At the rVV10 level, C<sub>6</sub>H<sub>8</sub>P<sub>8</sub>S<sub>8</sub> [C2/m] (at 3 GPa) shows a density of 2.297 g cm⁻³, an average nearest-neighbor distance ⟨d<sub>NN</sub>⟩ of 1.667 Å and a mean distance between the P site and its first-shell neighbors of 1.596 Å.
At the PBEsol+D3 level, Sr<sub>2</sub>Ge<sub>3</sub>Se<sub>8</sub> [C2/m] (remark: doubtful: it includes the strain energy of another functional's geometry) shows a formation energy per atom of -0.6 eV/atom.
At the PET-OMAD-S (machine-learned potential) level, Al<sub>2</sub>TaHf<sub>3</sub>C<sub>2</sub> [P-3m1] (P-3m1 order with 17% unlike pairs) shows a Voigt–Reuss–Hill shear modulus of 94.20 GPa, a Hill-averaged Young's modulus of 230.6 GPa, a maximum zone-centre vibrational frequency of the computational cell of 631.1 cm⁻¹, a relative energy E<sub>rel</sub> (reference: P3m1 ordering) of 0.462 meV per atom, a polycrystalline Poisson's ratio ν (Hill average) of 0.224 and a longitudinal sound velocity v<sub>l</sub> (polycrystalline) of 5.014 km/s.
According to DFT (r2SCAN), ordered NaBa<sub>0.5</sub>Sr<sub>0.5</sub>BO<sub>3</sub> [Cm] (-2% biaxial strain in the (100) plane) has a computed min. direct gap of 4.494 eV.
According to r2SCAN+D3(BJ), GaSb<sub>3</sub>S<sub>3</sub>Te<sub>3</sub> [Pm] (-1.5% uniaxial strain along [010]) has a unit-cell edge length a of 6.994 Å, a b lattice parameter of 3.878 Å, a c of 10.37 Å, a density of 5.550 g cm⁻³, an average nearest-neighbor distance ⟨d<sub>NN</sub>⟩ of 2.680 Å and a smallest first-neighbour distance of tellurium of 2.672 Å.
At the WC level, MgHgZn3S5 [Imm2] (on the lattice of MgHgZn3Se5) shows a m<sub>h</sub>* (harmonic average over directions) of 0.410 m₀.
According to hybrid DFT (HSE06), Au<sub>2</sub>BaP<sub>4</sub> [Fddd] (at 2 GPa) has a cell volume per atom of 22 A^3/atom. Experiment gives Au2BaP4 (Fddd) at ambient pressure a volume of 22.54 Å³/atom (293 K, diffraction).
At the PET-OMat-S (machine-learned potential) level, K3TaSeTe3 [R3m] shows a cell volume per atom of 39 A^3/atom.
At the MACE-MPA-0 (machine-learned potential) level, Fe3N [P-6m2] shows a C44 of 31.77 GPa, a polycrystalline Poisson's ratio ν (Hill average) of 0.341, a longitudinal sound velocity v<sub>l</sub> (polycrystalline) of 5.137 km/s, a transverse wave speed c<sub>T</sub> in a polycrystalline solid of 2.524 km/s and a θ<sub>D</sub>^el of 394.9 K. In the lab, Fe3N (ε, P6322) shows a Poisson's ratio of 0.32.
At the rev-vdW-DF2 level, ZrHfSeO<sub>5</sub> [Pm] (-1.5% uniaxial strain along [010], other dimensions held) (remark: doubtful) shows a m<sub>h</sub>* (harmonic average over directions) of 0.516 m₀.
At the hybrid DFT (HSE06) level, CaZnGa3 [I-4m2] (remark: without LO-TO splitting) shows a highest Γ-point phonon frequency of 246 cm⁻¹.
According to PET-OMat-S (machine-learned potential), Cu<sub>3</sub>Co<sub>4</sub>Fe [Pmmm] has a Voigt–Reuss–Hill shear modulus of 69.19 GPa, a Hill-averaged Young's modulus of 183.0 GPa, a polycrystalline Poisson's ratio ν (Hill average) of 0.323, a longitudinal sound velocity v<sub>l</sub> (polycrystalline) of 5.471 km/s, a transverse wave speed c<sub>T</sub> in a polycrystalline solid of 2.801 km/s and a θ<sub>D</sub>^el of 415.7 K.
At the hybrid DFT (HSE06) level, ordered Cu<sub>2</sub>PbSe<sub>0.5</sub>S<sub>0.5</sub>Te<sub>2</sub> [Cm] shows a density of states N(E) averaged over approximately E<sub>F</sub> ± 0.4 eV of 0.227 states/eV per atom.
According to DFT (r2SCAN), MgCdY6Zn4 [P4/mmm] has a formation energy per atom of -0.4 eV/atom.
At the DFT-PBEsol level, GaAl<sub>2</sub>Fe<sub>9</sub> [C2/m] (C2/m order) shows a cell volume per atom of 11 A^3/atom.
According to MACE-MPA-0+D3(BJ) (machine-learned potential), TiS<sub>2</sub> (titanium disulfide) [P4<sub>2</sub>/nmc] has a Voigt–Reuss–Hill shear modulus of 13.07 GPa, a Hill-averaged Young's modulus of 34.77 GPa, a C11 of 86.23 GPa, a C12 of 18.98 GPa, a C13 of 17.34 GPa and a C33 of 42.85 GPa.
At the DFT (r2SCAN) level, Pb<sub>4</sub>Ge<sub>7</sub>C<sub>5</sub> [Pm] shows a cell volume per atom of 20 A^3/atom.
According to DFT (r2SCAN), RbPbBr<sub>3</sub> (rubidium lead bromide) [R-3c] has a cell volume per atom of 39 A^3/atom.
According to GFN1-xTB (tight binding), ordered Al<sub>0.25</sub>Ga<sub>0.75</sub>P<sub>0.5</sub>As<sub>0.5</sub> [Cm] (at 3 GPa) has a cell volume per atom of 22 A^3/atom.
According to DD-r2SCANH, Bi<sub>2</sub>SrO<sub>6</sub> [P-31m] (+2% uniaxial strain along [11-20]) has a photon energy at which the absorption coefficient reaches 10 μm⁻¹ of 4.076 eV, a reflectivity R(λ = 589 nm) of 11.07 %, an optical constant n at 589 nm of 1.997, an extinction coefficient κ (λ = 589 nm) of 0.000, an optical constant n at 193 nm of 1.996 and an extinction coefficient κ (λ = 193 nm) of 0.536.
At the vdW-DF2 level, AgCuAuSn [Pmmm] (remark: doubtful) shows an avg. Fermi velocity v<sub>F</sub> of 11.53 10⁵ m/s.
At the SevenNet-0 (machine-learned potential) level, Au<sub>6</sub>PdCoMn [Cm] shows a cell volume per atom of 17 A^3/atom.
According to PET-OMat-S (machine-learned potential), RhLa<sub>2</sub>CaO<sub>6</sub> [R-3] has a cell volume per atom of 14 A^3/atom.
At the r2SCAN0 level, ordered SnS<sub>0.5</sub>Se<sub>1.5</sub> [Cm] (Cm order with 46% unlike pairs) (remark: doubtful: it includes the strain energy of another functional's geometry) shows a ΔE relative to the Cm ordered structure (50% unlike pairs) of 0.116 meV per atom.